1. ordered NiP0.5As0.5 [C2/m], +2.4% biaxial strain in the (100) plane: SevenNet-l3i5 (machine-learned potential) V/N 14 Å3/atom
2. β-GaAlO3 [C2/m]: PBE hole effective mass mh* harmonically averaged over directions 4.308 m_0
3. LaScB6C6 [R3m]: PBEsol mean density of states in a window of roughly ±0.4 eV centred on EF 0.240 states/eV per atom
4. delafossite PdCoO2 [R-3m], +1% biaxial strain in the (0001) plane: PET-OMAD-S (machine-learned potential) V/N 10 Å3/atom
5. insoluble anhydrite (calcium sulfate), -0.5% biaxial strain in the (100) plane: optB88-vdW V/N 13 Å3/atom [experiment: unstrained CaSO4 (Cmcm): volume = 12.71 Å³/atom (diffraction)]
6. ordered Hf0.25Zr0.75O2 [I-42m], +1.5% uniaxial strain along [110]: PET-OMat-S (machine-learned potential) V/N 12 Å3/atom
7. FeNiSe2 [P-3m1]: PBEsol mean density of states in a window of roughly ±0.2 eV centred on EF 1.063 states/eV per atom, average vF 2.590 10⁵ m/s
8. platinum dialuminide (PtAl2) [P4/mmm]: PBE (remark: without LO-TO splitting) top zone-centre optical mode 323 cm⁻¹